{"formula": "Mg2SnSe4", "sg": "I-42m", "xc": "DFT (PBEsol)", "ε(0)": 8}
{"formula": "sodium chromium selenide (NaCrSe₂)", "sg": "P3̄m1", "case": "at 4.5 gigapascals", "xc": "hybrid DFT (HSE06)", "computed band gap [eV]": 1.5}
{"formula": "CaTeO₃ (calcium tellurite)", "sg": "P2₁/c", "xc": "SCAN+rVV10", "remark": "doubtful: it includes the strain energy of another functional's geometry", "formation energy per atom [eV atom⁻¹]": -2.2, "observed": "CaTeO3 (phase not stated): formation enthalpy = -1123 kJ/mol"}
{"formula": "Mn2S3", "sg": "R-3c", "case": "-0.5% biaxial strain in the (0001) plane", "xc": "MACE-MPA-0 (machine-learned potential)", "atomic volume [Å^3/atom]": 16}
{"formula": "BAlN₂", "sg": "Pca2₁", "case": "biaxially strained by -1.5% in the (001) plane", "xc": "TPSS", "hole eff. mass (directional harmonic avg.) [m_e]": 0.659, "energy relative to the unstrained structure [meV atom⁻¹]": 7.204, "half-trace of the in-plane stress tensor (compression negative) [GPa]": -9.698}
{"formula": "Fe₅PtNi₆ intermetallic", "sg": "Immm", "xc": "SevenNet-l3i5 (machine-learned potential)", "bulk elastic modulus [GPa]": 190}
{"formula": "AuAg intermetallic", "sg": "R3̄m", "xc": "LDA (VWN)", "average DOS within approximately ±0.2 eV of the Fermi level [states/eV per atom]": 0.284, "mean magnitude of the group velocity on the Fermi surface [10⁵ m/s]": 13.13}
{"formula": "magnesium copper mercury oxide (Mg₂CuHg₃O₆)", "sg": "C2/m", "xc": "DFT (PBEsol)", "net spin moment [μ_B/atom]": 0.1}
{"formula": "MgMnRu₂ intermetallic", "sg": "R3̄m", "xc": "MS-B86bl", "average DOS within approximately ±0.4 eV of the Fermi level [states/eV per atom]": 0.933, "maximum site-projected spin moment [Bohr magnetons]": 2.605}
{"formula": "La4Bi3Te", "sg": "Pmmm", "xc": "DFT (r2SCAN)", "ρ [g cm⁻³]": 7.501, "mean nearest-neighbour distance [Å]": 3.297}
{"formula": "monoclinic Cu2GeS3", "sg": "Cc", "xc": "DFT (PBEsol)", "remark": "doubtful: it relaxed to a cell whose proportions differ from the given one's by over 8%", "computed band gap [eV]": 0.2, "observed": "band gap = 1.59 eV (exciton photoluminescence)"}
{"formula": "CoPdAu₂Sn₄ intermetallic", "sg": "C2/m", "xc": "DFT (PBEsol)", "average DOS within approximately ±0.2 eV of the Fermi level [states/eV per atom]": 0.513}
{"formula": "palladium telluride (PdTe₅)", "sg": "C2/m", "case": "biaxially strained by +2% in the (001) plane", "xc": "DFT (r2SCAN)", "spectral reflectance at 589 nm [%]": 61.45, "refractive index at 589 nm": 3.383, "extinction coefficient κ (λ = 589 nm)": 3.986, "refractive index at 193 nm": 1.447, "extinction coefficient κ (λ = 193 nm)": 1.499}
{"formula": "C6H6N2O2Te", "sg": "P-1", "case": "at 1 GPa", "xc": "DSH", "computed minimum direct energy gap [eV]": 3.987}
{"formula": "TaMnNi5Rh", "sg": "Pmmm", "case": "-0.8% uniaxial strain along [010]", "xc": "DFT (r2SCAN)", "computed band gap [eV]": 0.0}
{"formula": "lanthanum gold oxide (LaAuO₂)", "sg": "Pnnm", "case": "+1.5% biaxial strain parallel to (010), zero out-of-plane strain", "xc": "mBJ", "computed band gap [eV]": 3.1}
{"formula": "magnesium zirconium telluride (MgZrTe₂)", "sg": "P6₃/mmc", "xc": "DFT (PBEsol)", "formation energy per atom [eV atom⁻¹]": -0.8}
{"formula": "YPt2Ge2", "sg": "I4/mmm", "xc": "hybrid DFT (HSE06)", "average DOS within approximately ±0.2 eV of the Fermi level [states/eV per atom]": 0.387}
{"formula": "FeNi₅ intermetallic", "sg": "P6̄2m", "xc": "PET-OMat-S (machine-learned potential)", "bulk elastic modulus [GPa]": 180}
{"formula": "Fe4Ir3Ni", "sg": "I4/mmm", "xc": "DFT (PBEsol)", "remark": "not the ground state", "atomic volume [Å^3/atom]": 12}
{"formula": "Co₃PdNi₄ intermetallic", "sg": "Cm", "xc": "DFT (r2SCAN)", "net spin moment [μ_B/atom]": 1.1}
{"formula": "LaCr₂SiGeC", "sg": "P4mm", "xc": "DFT (r2SCAN)", "lattice parameter along the a axis [Å]": 4.038, "length of lattice vector c [Å]": 5.661, "ρ [g cm⁻³]": 6.398, "mean nearest-neighbour distance [Å]": 2.322}
{"formula": "SrAg2Si2", "sg": "I4/mmm", "case": "+2% biaxial strain in the (001) plane", "xc": "optB88-vdW", "atomic volume [Å^3/atom]": 21, "observed": "unstrained SrAg2Si2 (I4/mmm): volume = 20.11 Å³/atom (diffraction)"}
{"formula": "CH₈N₄O₄Te", "sg": "P1̄", "case": "biaxially strained by -1% in the (100) plane", "xc": "r2SCAN+rVV10", "hole eff. mass (directional harmonic avg.) [m_e]": 2.558, "energy relative to the unstrained structure [meV atom⁻¹]": -0.045, "half-trace of the in-plane stress tensor (compression negative) [GPa]": -0.142}